formula	symmetry	theory	result	observed
KNpO4	P21/c, #14	DFT (r2SCAN)	mean Bader basin volume (K) 20.9 Å³; mean Bader basin volume (Np) 13.8 Å³; mean Bader basin volume (O) 16.9 Å³	-
PbGa2S4	Fddd, #70	r2SCAN shifted to the HSE06 gap	refractive index at 589 nm (along a) 2.70; refractive index at 589 nm (along b) 2.77; refractive index at 589 nm (along c) 2.68	-
FeNi4Ru	P-1, #2	DFT (r2SCAN)	volume 11.4 Å³/atom	-
HgInBF4	C2/m, #12	r2SCAN+rVV10	formation energy -2.31 eV/atom	-
Sb3Te2S2	C2/m, #12	r2SCAN+rVV10	volume 29.4 Å³/atom	-
CaRh2As2	I4/mmm, #139	DFT (r2SCAN)	states at the Fermi level per eV per atom of its element (Ca 3d) 0.30; states at the Fermi level per eV per atom of its element (Rh 4d) 0.73; states at the Fermi level per eV per atom of its element (As 4s) 0.038; states at the Fermi level per eV per atom of its element (As 4p) 0.33	-
K2NaCaBr5	Cmc21, #36	r2SCAN+rVV10	distance to the next valence band 0.00 eV	-
C24H22CuN4O10S2	P-1, #2	hybrid DFT (HSE06)	sizes of the largest moments within atomic spheres (Cu) 0.76 μB	-
RaY2PdO5	P4/mbm, #127	DFT (r2SCAN)	electron effective mass 3.70 m_e	-
Np2AmO6	P-3m1, #164	r2SCAN+U	site moments (Np) 2.61 μB; site moments (Am) 4.98 μB	-
V2C	Pnma	DFT (r2SCAN)	volume 10.8 Å³/atom	V2C (Pbcn): volume = 10.99 Å³/atom (diffraction)
BaSr3Zn4	P4/mmm, #123	DFT (r2SCAN)	reflectance (450 nm) 64 %; reflectance (550 nm) 63 %; reflectance (633 nm) 62 %; reflectance (650 nm) 62 %	-
Mg6IrAu5	Cmmm, #65	DFT (r2SCAN)	calculated band gap with spin-orbit coupling 0.00 eV	-
BaAu3P	Cmcm, #63	DFT (r2SCAN)	interband ε2 (3 eV) 8.4; interband ε2 (5 eV) 6.3	-
RhZn3	I4/mmm, #139	DFT (r2SCAN)	mean Bader basin volume (Rh) 17.6 Å³; mean Bader basin volume (Zn) 12.1 Å³	-
Au2Sn2Sb	Cc, #9	r2SCAN+rVV10	formation energy -0.03 eV/atom	-